DFT results

Q: What does SCAN give for Au₃Mg in Pm3̄m?
A: The bulk modulus B is 136 GPa.

Task: estimate the PET-OMat-S (machine-learned potential) result for Pb₂CGe in P4̄m2.
Answer: bulk modulus B 53 GPa

Q: What does MACE-MPA-0+D3(BJ) (machine-learned potential) give for MgZn₅O₆ in R3?
A: The bulk modulus B is 138 GPa.

Q: What does SevenNet-0 (machine-learned potential) give for Pb₂TiCrO₆ in P4/mmm?
A: The bulk modulus B is 152 GPa.

Task: estimate the PET-OMat-S (machine-learned potential) result for LuSmTe₂ in R3̄m.
Answer: bulk modulus B 61 GPa

Task: estimate the PBEsol result for Pb₂HfTiO₆ in P4mm.
Answer: bulk modulus B 130 GPa

Q: What does EAM (force field) give for TaW₅Mo₂ in Pm?
A: The bulk modulus B is 283 GPa.

Q: What does r²SCAN give for WSiAs in P4/nmm?
A: The bulk modulus B is 178 GPa.

Q: What does PET-OMat-S (machine-learned potential) give for Ba2BiVO6 in I4/m?
A: The bulk modulus B is 125 GPa.

Q: What does r2SCAN+rVV10 give for SnS in P6₃/mmc?
A: The bulk modulus B is 53 GPa.
In the lab, SnS (Pnma) shows a bulk modulus of 38.68 GPa (polycrystal, 97% dense, ultrasonic speeds).

Task: estimate the SevenNet-0 (machine-learned potential) result for In₃AlO₆ in R3.
Answer: bulk modulus B 160 GPa

Q: What does Stillinger-Weber (force field) give for Zn₅SSe₂Te₂ in R3m?
A: The bulk modulus B is 87 GPa.

Q: What does RPBE give for Au?
A: The bulk modulus B is 119 GPa.
Experimentally, it has a bulk modulus of 171 GPa (isothermal).

Task: estimate the PET-OMat-S (machine-learned potential) result for W2TeO9 in P4/mmm.
Answer: bulk modulus B 189 GPa

Q: What does PET-OMat-S (machine-learned potential) give for TiNiSi in P6̄2m?
A: The bulk modulus B is 166 GPa.

Q: What does MACE-MPA-0 (machine-learned potential) give for beta-Sn₃N₄?
A: The bulk modulus B is 128 GPa.
Measurements on Sn3N4 (γ, spinel, Fd-3m) find a bulk modulus of 149 GPa (equation of state).

Task: estimate the GFN1-xTB (tight binding) result for Al₂PAs in C2.
Answer: bulk modulus B 69 GPa

Task: estimate the SevenNet-0 (machine-learned potential) result for Cs2AgFeCl6 in P4/mmm.
Answer: bulk modulus B 23 GPa

Q: What does PET-OMat-S (machine-learned potential) give for Ag3CuCo2Sn2 in P-4m2?
A: The bulk modulus B is 100 GPa.

Task: estimate the PET-OMat-S (machine-learned potential) result for Ti in Fm3̄m.
Answer: bulk modulus B 86 GPa
Measurements on Ti (P63/mmc) find a bulk modulus of 105.1 GPa (300 K).

Q: What does PBEsol give for HfNbIr₂O₈ in C2/m?
A: The bulk modulus B is 264 GPa.

Q: What does MACE-MPA-0 (machine-learned potential) give for Al4NPAs2 in Cm?
A: The bulk modulus B is 89 GPa.

Q: What does PET-OMAD-S (machine-learned potential) give for InGa5As6 in P3m1?
A: The bulk modulus B is 61 GPa.

Q: What does PBE give for ZnTe?
A: The bulk modulus B is 44 GPa.
In the lab, it shows a bulk modulus of 50.9 GPa.

Q: What does PBEsol give for LiBaF3 in Pm-3m?
A: The bulk modulus B is 80 GPa.
In experiments on it, the bulk modulus is 74.24 GPa (cubic, 293 K, adiabatic, from single-crystal elastic constants, ultrasonic pulse).

Q: What does PBEsol give for CdCr2Te4 in Fd-3m?
A: The bulk modulus B is 57 GPa.

Q: What does PET-OMat-S (machine-learned potential) give for Pt2Zn3 in P63/mmc?
A: The bulk modulus B is 106 GPa.

Task: estimate the SevenNet-l3i5 (machine-learned potential) result for PdNi3Si4 in Pmc21.
Answer: bulk modulus B 162 GPa

Q: What does SevenNet-l3i5 (machine-learned potential) give for AuMn in Pm3̄m (remark: not the ground state)?
A: The bulk modulus B is 136 GPa.

Task: estimate the PET-OMat-S (machine-learned potential) result for Cd₂SnS₃ in P3̄m1.
Answer: bulk modulus B 63 GPa

Task: estimate the r²SCAN result for GaBAs₂ in P4̄m2 (lattice parameters set to GaBP₂ values).
Answer: bulk modulus B 171 GPa

Task: estimate the PBE result for α-Sn in Fd3̄m.
Answer: bulk modulus B 35 GPa
In experiments on it, the bulk modulus is 42.5 GPa (semiconducting form).